Computed values

| Compound | Space group | Case | Method | Remark | Result | observed |
|---|---|---|---|---|---|---|
| orthorhombic perovskite sodium trifluorozincate | - | -3% (001) biaxial strain | HSE06@PBE | - | calculated smallest direct gap 6.484 eV | - |
| InLiNa2P2 | P-4m2, no. 115 | - | MS2 | - | formation energy -0.5 eV per atom | - |
| Bi3AsSeSTe4 | - | free-standing 2D crystal | GGA-PBEsol | doubtful | electron affinity 4.4 eV | - |
| MoSnO5 | Amm2, no. 38 | - | LDA | doubtful | density of states within about 0.2 eV of the Fermi level 0.130 states/eV per atom | - |
| antiperovskite MgCo3C | Pm-3m | - | GGA-PBEsol | - | volume 10 Å³ per atom | - |
| GaAl2P3 | Imm2 | - | GGA-PBE | - | lowest optical phonon at the zone centre (negative if imaginary) 114.5 cm⁻¹ | - |
| Sn2VS6 | P-3m1, no. 164 | -2% (0001) biaxial strain | PBE+D3(BJ) | doubtful | density of states within about 0.2 eV of the Fermi level 0.197 states/eV per atom; spin polarisation near the Fermi level 92.29 % | - |
| FeMoB | P-62m, no. 189 | - | GGA-PBEsol | - | calculated band gap 0.0 eV | - |
| Al4PAs2Sb | Amm2, no. 38 | - | PBEsol+D3(BJ) | - | hole mass (harmonic mean over directions) 0.237 m_e | - |
| rutile germanium(IV) oxide | - | P = 2.5 GPa | rVV10 | - | volume 10 Å³ per atom | GeO2 (P42/mnm) at ambient pressure: volume 9.23 Å³/atom (diffraction) |
| Ga7Te10 | R32, no. 155 | P = 6 GPa | r²SCAN | - | change in volume -15.25 % | - |
| Pd3Co2Si10 | I4/mmm, no. 139 | +0.8% (001) biaxial strain | vdW-DF | - | density of states within about 0.4 eV of the Fermi level 0.339 states/eV per atom; energy relative to the unstrained cell 0.556 meV/atom; mean in-plane stress, positive in tension 0.595 GPa | - |
| Pb2ZrTiO6 | P4mm | - | HSE06 | - | calculated smallest direct gap 3.937 eV | - |
| Ge3Si3N8 | Pm, no. 6 | +1% (100) biaxial strain | GGA-PBE | doubtful | energy relative to the unstrained cell 2.223 meV/atom | - |
| NbP | F-43m | - | revPBE | - | formation energy -0.1 eV per atom | - |
| InGa2AlAs4 | Cm | -0.75% uniaxial strain along [001] | PET-OMat-S (machine-learned potential) | - | volume 25 Å³ per atom | - |